SrZrO3 [R3c] | rigid-ion Morse (force field) (remark: without LO-TO splitting) | highest phonon wavenumber at q = 0 (without LO–TO splitting) 939 1/cm
Ca2O2BrCl [C2/m] | rVV10 | volume 20.7 Å³ per atom
SrNi2Al [R-3m, rhombohedral] | PBEsol | directionally averaged resistivity–mean free path product 12.16 10⁻¹⁶ Ω m² | ρλ figure of merit for basal-plane transport 8.835 10⁻¹⁶ Ω m² | out-of-plane (c-axis) ρλ product 49.31 10⁻¹⁶ Ω m² | isotropic Poisson ratio (VRH) 0.300 | isotropic aggregate V_P 4.738 km s⁻¹ | polycrystalline shear wave velocity 2.533 km s⁻¹
Cu2MgSiSeSTe2 [Cm, monoclinic] | rVV10+U | directionally averaged hole effective mass (harmonic mean) 0.438 mₑ | Voigt–Reuss–Hill shear modulus 21.38 GPa | isotropic Young's modulus in the Voigt–Reuss–Hill (VRH) scheme 56.29 GPa | ω_max(Γ) of the simulation cell 412.6 1/cm | isotropic Poisson ratio (VRH) 0.316 | isotropic aggregate V_P 4.191 km s⁻¹
ZrVB4 [P6/mmm, hexagonal] | RPA@r2SCAN | formation energy per atom -0.84 eV/atom
BaGa2O4 [C2, monoclinic] | HSE06 | polycrystalline shear wave velocity 2.645 km s⁻¹ | Debye temperature derived from elastic moduli 349.5 K
In5P2AsSb2 [R3m, rhombohedral] | HSE06 | volume 29.8 Å³ per atom
Nb2IrCo3 [R-3m, rhombohedral], cell parameters taken from Zr2IrCo3 | WC | DOS within ~0.2 eV of E_F 1.618 states/eV per atom | degree of spin polarisation around E_F -13.73 % | maximum local spin moment 0.672 μ_B
Ba2AuCu [R3m, rhombohedral], uniaxial strain ∥ [1-100]: +1.2% | PET-OMAD-S (machine-learned potential) | wavenumber of the lowest-lying optical phonon at the Brillouin zone centre (negative if imaginary) 76.93 1/cm
Zr2Pd [Fmmm] | EAM (force field) | volume 21.0 Å³ per atom; vs lab value: Zr2Pd (I4/mmm): volume = 19.87 Å³/atom (diffraction)
Pd3Ga2 [I4/mmm, tetragonal] | RPA@r2SCAN | formation energy per atom -0.63 eV/atom
YPdMgGe2 [I-4m2, tetragonal] | HSE06 | volume 18.8 Å³ per atom
Cu2HgBrCl2I [P1] | r²SCAN | average electron effective mass 0.27 mₑ
Ac2SeSBr2 [P-4m2, tetragonal] | HSE12 | theoretical minimum direct band gap 4.439 eV
CaTeF6 [C2/m, monoclinic] | DD-RSH-CAM | theoretical minimum direct band gap 8.708 eV
ScVB4 [Immm, orthorhombic] | HSE06 | formation energy per atom -0.88 eV/atom